According to HISS, Al2C (P63/mmc) (remark: without LO-TO splitting) has a maximum zone-center phonon frequency (no LO-TO splitting) of 727 1/cm.
At the r2SCAN+D3(BJ) level, CrB-type niobium monoboride ((001) in-plane biaxial strain of +1.6%) shows a N(E) within ~0.2 eV of E_F of 0.235 states/eV per atom, an average band velocity magnitude at E_F of 6.114 10⁵ m/s, a strain energy per atom of 10.44 meV per atom and a direction-averaged in-plane stress σ_ip (positive for tension) of 8.988 GPa.
According to HSE03, Sc₂RuIn (P4/mmm) (pressure: 1 GPa) (remark: doubtful; without LO-TO splitting) has a maximum zone-center phonon frequency (no LO-TO splitting) of 314 1/cm.
According to HSE06 hybrid DFT, NbAuAl₂ (P4/mmm) ((100) in-plane biaxial strain of -1%) has a wavenumber of the lowest-lying optical phonon at the Brillouin zone centre (negative if imaginary) of 86.01 1/cm.
At the r2SCAN meta-GGA level, GaAl₂PAs₂ (P3m1) shows a wavenumber of the lowest-lying optical phonon at the Brillouin zone centre (negative if imaginary) of 63.93 1/cm, a κ_l,avg (300 K) of 37.84 W/m·K, a phonon thermal conductivity perpendicular to the c-axis at room temperature of 43.27 W/m·K, a lattice thermal conductivity κ_L along c at room temperature of 27.00 W/m·K and a direction-averaged lattice contribution to the thermal conductivity at room temperature with every element isotopically pure of 38.36 W/m·K.
According to HSE06 hybrid DFT, NiWF₆ (R3̄) has a calculated E_g of 2.08 eV.
At the PET-MAD-S 1.6 (machine-learned potential) level, TaTiW4Mo2 (P-4m2) shows a formation enthalpy of -0.11 eV atom⁻¹.
According to GW (G0W0 from r2SCAN), Cs₄Sn₃PbSb₄ (P3m1) ((101̄0) in-plane biaxial strain of -1.6%) has a calculated direct gap E_g,dir of 0.510 eV.
At the vdW-DF2 level, ScZr₂ (I4/mmm) shows a N(E) within ~0.2 eV of E_F of 1.716 states/eV per atom, an arithmetic mean of the Voigt and Reuss shear moduli of 25.79 GPa, a VRH-averaged elastic modulus E of 69.27 GPa, an elastic tensor component C11 of 115.4 GPa, an elastic tensor component C12 of 40.99 GPa and an elastic tensor component C13 of 63.07 GPa.
According to PET-OMat-S (machine-learned potential), Pt₂B (P6₃/mmc) ((0001) in-plane biaxial strain of +0.75%) has a wavenumber of the lowest-lying optical phonon at the Brillouin zone centre (negative if imaginary) of 22.88 1/cm.
According to HSE06+BSE, CsMgN₃O₆ (R3) has a binding energy E_bind of the lowest momentum-direct exciton of 3.774 eV and an E_X (lowest bright state) of 3.457 eV.
At the PET-OMat-S (machine-learned potential) level, rock-salt indium phosphide (uniaxial ε_[111] = -2.25%, ε_⊥ = 0) (remark: without LO-TO splitting) shows a maximum zone-center phonon frequency (no LO-TO splitting) of 150 1/cm. Experimentally, InP (F-43m) has a highest zone-centre phonon of 304 cm⁻¹ (at room temperature, by Raman scattering, on a single crystal).
At the GW (G0W0 from HSE06) level, moissanite-6H (silicon carbide) shows a calculated direct gap E_g,dir of 4.428 eV. As measured, SiC (cubic, F-43m) has a smallest direct gap of 6.0 eV (300 K).
According to r2SCAN meta-GGA, MoB₂ (molybdenum diboride) (I4₁/amd) (keeping the TaB₂ lattice) has an average distance from each atom to its closest neighbor of 2.000 Å and an average nearest-neighbor distance at the 12-coordinate Mo site of 2.417 Å.
At the r2SCAN+SOC level, MgZnAl (Imma) shows a N(E) within ~0.2 eV of E_F of 0.355 states/eV per atom.
According to HISS+SOC, BaZrCu (P4/nmm) (keeping the BaZrPt lattice) has a calculated E_g of 0.00 eV.
At the DFT (PBEsol) level, C49-titanium disilicide (+4.5% uniaxial deformation along [001]) shows a cell volume per atom of 14.2 A^3/atom. When unstrained TiSi2 (Fddd) is measured, the volume is 14.14 Å³/atom (diffraction).
According to optB86b-vdW, CoCN₂ (cobalt carbodiimide) (P6₃/mmc) ((0001) in-plane biaxial strain of -3%) has a N(E) within ~0.2 eV of E_F of 0.357 states/eV per atom, a strain energy per atom of 12.64 meV per atom and a direction-averaged in-plane stress σ_ip (positive for tension) of -7.682 GPa.
At the r2SCAN-L level, Pd₉MgZn₂ (P3̄m1) shows a formation enthalpy of -0.35 eV atom⁻¹.
According to DFT-LDA, Sc₄PAsBi₂ (P2/m) (strained +3.6% in shear between [010] and [001]) has a N(E) within ~0.2 eV of E_F of 0.340 states/eV per atom, a strain energy per atom of 4.248 meV per atom and a σ_shear of 1.727 GPa.
At the MACE-MPA-0 (machine-learned potential) level, Zr₂Cu₄Si₃Ge (Amm2) shows a formation enthalpy of -0.44 eV atom⁻¹.
According to DFT (PBEsol), RuPt₄ (R3̄m) (remark: without LO-TO splitting) has a maximum zone-center phonon frequency (no LO-TO splitting) of 222 1/cm.
According to SCAN, PbCd₂Te₃ (Imm2) has a calculated direct gap E_g,dir of 1.705 eV.
At the DFT (PBEsol) level, K₂PtS₂ (Immm) shows a highest Gamma-point phonon wavenumber of the calculated cell of 351.2 1/cm.
At the HSE12s+SOC level, Ba₃SnS₄ (Pmm2) (pressure: 4 GPa) shows a calculated direct gap E_g,dir of 1.535 eV.
At the SevenNet-0 (machine-learned potential) level, YRhS (F-43m) shows a formation enthalpy of -0.83 eV atom⁻¹.
At the WC level, RbKZn₂P₂ (P3̄m1) shows a calculated E_g of 0.81 eV.
At the DFT (PBEsol) level, Sc2S3 (Immm) (on the lattice of Sc2Se3) (remark: without LO-TO splitting) shows a maximum zone-center phonon frequency (no LO-TO splitting) of 300 1/cm.
At the DFT (PBEsol) level, Ti₆Si₂C (P6̄2m) shows a wavenumber of the lowest-lying optical phonon at the Brillouin zone centre (negative if imaginary) of 184.6 1/cm, a phonon-limited in-plane resistivity ρ_ab at room temperature of 54.75 μΩ cm, an e-ph resistivity at room temperature (I ∥ c) of 8.255 μΩ cm, an electron-phonon mass enhancement parameter λ of 0.151 and an electronic mean free path at room temperature of 10.83 nm.
At the DFT (PBEsol) level, MgZn2S2Se (I-4m2) shows a formation enthalpy of -0.95 eV atom⁻¹.
At the DFT (PBEsol) level, MgHfZnGa (Pmmm) (keeping the MgTiZnGa lattice) shows a wavenumber of the lowest-lying optical phonon at the Brillouin zone centre (negative if imaginary) of 133.8 1/cm.
According to DFT (PBEsol), CuAlSn (F-43m) has an electron-phonon resistivity at 300 K of 7.5 μΩ cm.